First-principles data

Formula, Space group, Case, measured, Theory, Remark, Theoretical VBM–CBM gap [eV]
SbIn3S4Te2, Cm, uniaxially strained by +1.6% along [001], -, HSE06, -, 2.32
InB4PSb4, I-4, -, -, SCAN+rVV10, -, 0.86
FeRh4ZnSn2, P4/mmm, -, -, GGA-PBEsol, not the ground state, 0.00
C4H11NO2Te, Pmn21, at a pressure of 1.5 GPa, -, HSE06+D3(BJ), -, 3.90
Hf2S3Se, Cm, -, -, vdW-DF-C09, doubtful: it relaxed to a cell whose proportions differ from the given one's by over 8%, 0.34
Cs2LiCrH6, P-3m1, -, -, CAM-B3LYP, -, 8.07
HfOI2, R3m, at a pressure of 1 GPa, -, HSE06+D3, -, 1.87
HgPb2Sn3Te5Se, Cm, -, -, HSE06, -, 0.00
Ba3Mn2S6, I4/mmm, FM state, -, HSE06, -, 0.00
SnO, I4/m, +2.4% isotropic strain within the (100) plane, unstrained SnO (P4/nmm): band gap = 0.7 eV, MS-B86bl, -, 1.30
Mg2PbHg4Se7, R3m, -, -, HSE06, -, 0.69
La7YO12, Pm, +0.8% biaxial strain in the (001) plane, -, SG4, -, 2.33